{"formula": "SiN2O7", "sg": "P-1", "xc": "HSE06+D3", "remark": "the magnetic order is undecided", "magnetic moment [Bohr magnetons per atom]": 0.10}
{"formula": "Y8C12N2(N2)7(CN2)12", "sg": "P3", "xc": "r2SCAN+rVV10", "magnetic moment [Bohr magnetons per atom]": 0.00}
{"formula": "Sc3MgCo2", "sg": "P4/mmm", "xc": "r2SCAN", "magnetic moment [Bohr magnetons per atom]": 0.18}
{"formula": "wurtzite-derived ZnTiN2", "xc": "r2SCAN", "magnetic moment [Bohr magnetons per atom]": 0.00}
{"formula": "CdZn4Te5", "sg": "I-4m2", "xc": "r2SCAN", "magnetic moment [Bohr magnetons per atom]": 0.00}
{"formula": "NbPt3Si", "sg": "P4/mbm", "xc": "r2SCAN", "magnetic moment [Bohr magnetons per atom]": 0.00}
{"formula": "Li2CrO3", "sg": "Fddd", "xc": "r2SCAN+U", "magnetic moment [Bohr magnetons per atom]": 0.00}
{"formula": "Co2GeS4", "sg": "I-4", "xc": "r2SCAN", "magnetic moment [Bohr magnetons per atom]": 0.00}
{"formula": "Au2(O2)F6", "sg": "I4_1/a", "xc": "r2SCAN+rVV10", "remark": "the magnetic order is undecided", "magnetic moment [Bohr magnetons per atom]": 0.10}
{"formula": "K2TiO2Se", "sg": "Cmcm", "xc": "r2SCAN+rVV10", "magnetic moment [Bohr magnetons per atom]": 0.00}
{"formula": "BaSn2O5", "sg": "R-3m", "xc": "r2SCAN", "magnetic moment [Bohr magnetons per atom]": 0.00}
{"formula": "Sc2Sn", "sg": "I4/mmm", "xc": "r2SCAN", "magnetic moment [Bohr magnetons per atom]": 0.22}
{"formula": "CaBi2SiO6", "sg": "C2/c", "xc": "r2SCAN", "magnetic moment [Bohr magnetons per atom]": 0.00}
{"formula": "In2SnTe", "sg": "I-42d", "xc": "r2SCAN", "magnetic moment [Bohr magnetons per atom]": 0.00}
{"formula": "hexagonal NiS", "xc": "r2SCAN", "magnetic moment [Bohr magnetons per atom]": 0.00}
{"formula": "WMo3N6", "sg": "P2_1/m", "xc": "r2SCAN", "magnetic moment [Bohr magnetons per atom]": 0.00}
{"formula": "Mn5SiB2", "sg": "I4/mcm", "xc": "r2SCAN", "magnetic moment [Bohr magnetons per atom]": 1.21, "experimental value": "saturation moment per atom = 0.7662 μB (polycrystal, 5 K, SQUID magnetometry)"}
{"formula": "Mg2CrWO6", "sg": "P1", "xc": "r2SCAN+U", "magnetic moment [Bohr magnetons per atom]": 0.00}
{"formula": "Cu4BeO5", "sg": "I-4m2", "xc": "r2SCAN+U", "magnetic moment [Bohr magnetons per atom]": 0.00}
{"formula": "InGa5N4", "sg": "C2/m", "xc": "r2SCAN", "magnetic moment [Bohr magnetons per atom]": 0.00}
{"formula": "Ni3TiTe5", "sg": "P2_1/m", "xc": "r2SCAN+rVV10", "remark": "the magnetic order is undecided", "magnetic moment [Bohr magnetons per atom]": 0.04}
{"formula": "Heusler ScNi2Sn", "sg": "Fm-3m", "xc": "r2SCAN", "magnetic moment [Bohr magnetons per atom]": 0.00}
{"formula": "BaLaYHfO6", "sg": "P21", "xc": "r2SCAN", "magnetic moment [Bohr magnetons per atom]": 0.00}
{"formula": "Sc2GaTiO6", "sg": "Pna2_1", "xc": "HSE06", "remark": "the magnetic order is undecided", "magnetic moment [Bohr magnetons per atom]": 0.10}